Simulation summary

We ran PBE+D3(BJ) on MoSe2 (space group Cm) and found that its volume is 19.7 Å³/atom.
We ran PBEsol on ordered PbZr$_{0.5}$Ti$_{0.5}$O$_3$ (space group I4mm) and found that its volume is 13.3 Å³/atom.
We ran MACE-MPA-0 (machine-learned potential) on ordered Ba$_{0.5}$SrCa$_{1.5}$Hg$_2$ (space group Pm) and found that its volume is 34.8 Å³/atom.
We ran r2SCAN+D3(BJ)-ATM on TiSiN$_2$O (space group P2$_1$) and found that its volume is 13.9 Å³/atom.
We ran LDA on NaGaBr$_4$ (space group Cmcm) and found that its volume is 30.9 Å³/atom.
We ran PBE on ordered Ti$_{0.5}$Hf$_{0.5}$S$_2$ (space group F222) and found that its volume is 22.3 Å³/atom.
When TiVSi2 (space group Immm) is calculated with PET-OMat-S (machine-learned potential), the volume is 13.8 Å³/atom.
When CaMg$_2$ (space group P6$_3$/mmc) is calculated with SevenNet-0 (machine-learned potential), the volume is 28.4 Å³/atom. In the lab, CaMg2 (P63/mmc) shows a volume of 28.74 Å³/atom (293 K, diffraction).
We ran PET-OMAD-S (machine-learned potential) on PbSiGe$_2$ (space group R3m) and found that its volume is 26.1 Å³/atom.
When AgCuI$_2$ (space group P3m1) is calculated with PBEsol, the volume is 29.5 Å³/atom.
When NaNbO$_3$ (space group R3c) is calculated with PET-OMat-S (machine-learned potential), the volume is 12.6 Å³/atom. As measured, it has a volume of 11.93 Å³/atom (84 K, diffraction).
When MgSnN$_2$ (space group P$\bar{6}$m2) is calculated with WC, the volume is 13.4 Å³/atom.
We ran rev-vdW-DF2 on InBNSb (space group P3m1) and found that its volume is 17.9 Å³/atom.
We ran MACE-MPA-0 (machine-learned potential) on LaYS$_3$ (space group P3m1) and found that its volume is 25.4 Å³/atom.
When rock-salt AgBr is calculated with PBE, the volume is 24.9 Å³/atom. In experiments on it, the volume is 24.07 Å³/atom (diffraction).
We ran PET-OMat-S (machine-learned potential) on GaAlP2 (space group P-4m2) and found that its volume is 20.9 Å³/atom.
When cubic CsCdCl3 (space group Pm-3m) is calculated with LDA, the volume is 26.6 Å³/atom. Experiment gives it a volume of 28.12 Å³/atom (diffraction).
When HfTe$_2$ (space group P$\bar{3}$m1) is calculated with PBE+D3(BJ), the volume is 28.5 Å³/atom.
When BaSrSnTiO$_6$ (space group Pmmm) is calculated with rigid-ion Morse (force field), the volume is 13.1 Å³/atom.
We ran AM05 on InN (space group F$\bar{4}$3m) and found that its volume is 15.5 Å³/atom. As measured, InN (P63mc) has a volume of 15.39 Å³/atom (diffraction).
We ran PET-OMat-S (machine-learned potential) on SrFe2As2 (space group I4/mmm) and found that its volume is 18.4 Å³/atom. Experimentally, it has a volume of 19.04 Å³/atom (diffraction).
We ran PBE on face-centered cubic Co and found that its volume is 10.9 Å³/atom. In experiments on Co (Fm-3m), the volume is 11.13 Å³/atom (diffraction).
We ran PBE+D3(BJ) on BiSbSeTe$_2$ (space group C2/m) and found that its volume is 30.6 Å³/atom.
We ran PET-OMat-S (machine-learned potential) on Li$_2$Pd$_3$Pt$_9$Cd$_2$ (space group Fmm2) and found that its volume is 15.5 Å³/atom.
We ran PET-OMat-S (machine-learned potential) on Si3Ge (space group P-4m2) and found that its volume is 21.1 Å³/atom.
We ran PBEsol on Ce3ZrO8 (space group Pm-3m) and found that its volume is 12.5 Å³/atom.
When ordered NiGe$_{0.5}$Si$_{0.5}$ (space group P2$_1$) is calculated with PET-OMat-S (machine-learned potential), the volume is 12.3 Å³/atom.
We ran WC on ordered Al$_{0.25}$In$_{0.5}$Ga$_{0.25}$Te$_{0.75}$Se$_{0.25}$ (space group Immm) and found that its volume is 26.6 Å³/atom.
When monoclinic HfO$_2$ is calculated with PBEsol, the volume is 11.4 Å³/atom. Experiment gives HfO2 (P21/c) a volume of 11.53 Å³/atom (diffraction).
We ran GFN1-xTB (tight binding) on ordered Si$_{0.375}$Ge$_{0.625}$ (space group Cm) and found that its volume is 24.3 Å³/atom.
When TiSiC$_2$ (space group R3m) is calculated with MACE-MPA-0 (machine-learned potential), the volume is 11.8 Å³/atom.
When ordered Mg$_{0.75}$Zn$_{0.25}$O (space group P3m1) is calculated with MACE-MPA-0 (machine-learned potential), the volume is 12.2 Å³/atom.